DFT results

Ni4Bi3Sb [P-6m2] was studied in MACE-MPA-0 (machine-learned potential), where its cell volume per atom equals 19.4 Å^3/atom.
Experimentally, Gd2O3 (Ia-3) has a highest zone-centre phonon of 569 cm⁻¹ (powder, Raman). Within SevenNet-l3i5 (machine-learned potential), gadolinium(III) oxide [P-4m2] (remark: without LO-TO splitting) is found to have a highest optical phonon frequency at Γ of 528 cm⁻¹.
tantalum monophosphide [P-6m2] was studied in GGA-PBE, where its density of states within about 0.2 eV of the Fermi energy equals 0.152 states/eV per atom and its average electron speed at the Fermi level equals 4.093 10⁵ m/s.
Ba2SrPbO [P4/mmm] (+1.2% biaxial strain in the (001) plane) was studied in GGA-PBE, where its unit cell dimension a equals 5.571 angstrom, its c equals 5.225 angstrom, its ρ equals 5.995 g/cm3, its average nearest-neighbor distance equals 2.923 angstrom, its distance from lead to the closest atom in its first coordination shell equals 3.819 angstrom and its d_max from Pb to its first coordination shell equals 3.940 angstrom.